ScInN2 in P2/m, point defect Va_In^{0} (site 1 of 2), 24 atoms per supercell | PBEsol | net magnetic moment of the simulation cell (spin only) 1.046 μ_B | maximum spin magnetic moment on a single atom 0.189 μ_B
InAlO3 in P63/mmc, neutral In vacancy, 30-atom cell | PBE | mean radial displacement of the defect's first coordination shell (positive outward) 0.233 Å | displacement d_max of the most displaced host atom 0.234 Å
cubic Laves phase CaPt2, point defect Va_Pt^{0}, 24 atoms per supercell | PBE | mean radial displacement of the defect's first coordination shell (positive outward) -0.003 Å | displacement d_max of the most displaced host atom 0.040 Å
CsCl-type VMn(110) surface, 4.0 Å thick film | PBE (remark: doubtful) | WF 4.3 eV
Ba2SrTi3O9 in Amm2 | MACE-MPA-0 (machine-learned potential) | formation energy per atom -3.2 eV per atom
SnGeS4, sheet | HSE06@PBE | CBM depth below vacuum 5.2 eV
Au5Sn in R32, Al substituting for Sn, 1 in 4 | PBE (remark: doubtful: it includes the strain energy of another functional's geometry) | substitution energy -0.6 eV
InGaSe2 in Pm, two-dimensional structure, 1L | PBE+D3(BJ) | valence band maximum below the vacuum level 5.9 eV
TiGeO4 in Cmmm, (100) surface, 6.4 Å film | PBEsol | surface energy γ 0.5 J/m²
MgPdO2 in R-3m, (10-10) surface, 5.3 Å film | PBEsol | surface energy γ 0.7 J/m²
titanium monosilicide in Cmmm | LDA | electronic DOS in a window of about ±0.2 eV centered on the Fermi energy 0.598 states/eV per atom | mean Fermi speed 4.251 10⁵ m/s
β-MoGe2 in I4/mmm, (110) surface, 4.7 Å film | PBE | calculated electronic band gap 0.0 eV [experiment: bulk MoGe2 (phase not stated): band gap = 0 eV (metallic, no gap)]
Mg2Sb3 in P-3m1, (11-20) surface, 9.6 Å film | PBE | surface energy γ 0.3 J/m²
cesium triiodide(001) surface in Pnma, 10.1 Å thick film | LDA | calculated electronic band gap 1.9 eV [experiment: bulk CsI3 (Pnma): band gap = 1.79 eV (single crystal)]
BiSb3Se3Te3 in Cm | PBE+D3(BJ) | atomic volume 29 Å3/atom
BiSbTe3 in P2/m | LDA | Voigt–Reuss–Hill shear modulus 26.33 GPa | Hill Young's modulus EH 65.84 GPa | Hill-averaged Poisson ratio 0.250